Mg3Au (P-3c1): theory against experiment

Lattice constant a
- lab: 8.072 Å (diffraction)
- lab: 8.04 Å (diffraction)
- calculated, DFT-PBE: 8.109 Å

Volume
- lab: 19.96 Å³/atom (diffraction)
- lab: 19.73 Å³/atom (diffraction)
- calculated, EAM (force field): 22.06 Å³/atom
- calculated, DFT (r2SCAN): 19.89 Å³/atom
- calculated, DFT-PBE: 20.34 Å³/atom
- calculated, PET-OMat-S (machine-learned potential): 20.34 Å³/atom

Lattice constant c
- lab: 8.488 Å (diffraction)
- lab: 8.46 Å (diffraction)
- calculated, DFT-PBE: 8.573 Å